Simulation summary

| Compound | Space group | Case | Theory | Result | experimental value |
|---|---|---|---|---|---|
| InGa4Sb5 | Imm2 | (100) surface, 4.4 Å film | HSE | computed smallest direct gap 1.785 eV | - |
| Ta-W compound TaW | P4/nmm, No. 129 | substitutional scandium on the tantalum site (Sc(Ta)), 1 in 16 | r²SCAN | density of states within about 0.4 eV of the Fermi level 0.760 states/eV per atom | - |
| In₄AlAs₃Sb₂ | R3m, No. 160 | (112̄0)-oriented surface, 4.4 Å film | HSE | ionization potential 5.48 eV | - |
| BaZrN2 | P4/nmm | (100) surface, 4.1 Å film | HSE12s | computed smallest direct gap 2.394 eV | bulk BaZrN2 (P4/nmm): smallest direct gap 1.99 eV (298 K, diffuse reflectance) |
| niobium tungsten carbide Nb₃WC₄ | R3̄m, No. 166 | (112̄0)-oriented surface, 6.3 Å film | r²SCAN | work function 4.05 eV | - |
| Ti3Te | Pm-3m | (111) surface, 7.1 Å film | GGA-PBEsol | surface energy 1.41 J/m2 | - |
| Mg2Zn3SSe4 | Imm2 | - | DD-RSH-CAM | computed widest gap near the Fermi level 3.448 eV; computed gap between filled and empty levels 3.448 eV | - |
| copper silicide Cu₃Si | C2/m, No. 12 | - | HSE12s | density of states within about 0.4 eV of the Fermi level 0.252 states/eV per atom | - |